Simulation summary

[DFT (LDA)] Zr₂S₃Se (P3m1) (remark: doubtful: the gap is so narrow that the bands may be inverted): harmonic mean of the directional hole effective masses = 0.268 m0
[DFT (LDA)] NaLi₅As₂ (P3m1): ΔHf = -0.71 eV atom⁻¹
[DFT-PBEsol] CdAs₂ (cadmium diarsenide) (I4₁22): cell parameter a = 7.944 angstrom, c lattice constant = 4.662 angstrom, density = 5.921 g/cm3, nearest-neighbor distance averaged over all atoms = 2.530 angstrom; vs experiment: a = 7.954, c = 4.678 Å, density 5.8 g/cm³ (directly measured)
[DFT (LDA)] SnGeBi₄S₈ (C2/m) (remark: without LO-TO splitting): highest phonon wavenumber at q = 0 (without LO–TO splitting) = 266 cm^-1
[HSE06@PBE] wurtzite ZnTe (P63mc): calculated band gap Eg = 1.94 eV; vs experiment: ZnTe (P63mc): band gap 2.3 eV (nanostructure, micro-photoluminescence of single nanowires at room temperature)
[DFT-HSE06] KAlO2 (Fd-3m), on the lattice of RbAlO2: calculated band gap Eg = 4.47 eV
[DFT-PBE] stannite Ag₂CoSnS₄: mean atomic volume = 23.2 A^3/atom
[PW91] BaHfPCl (R3m): mean atomic volume = 25.5 A^3/atom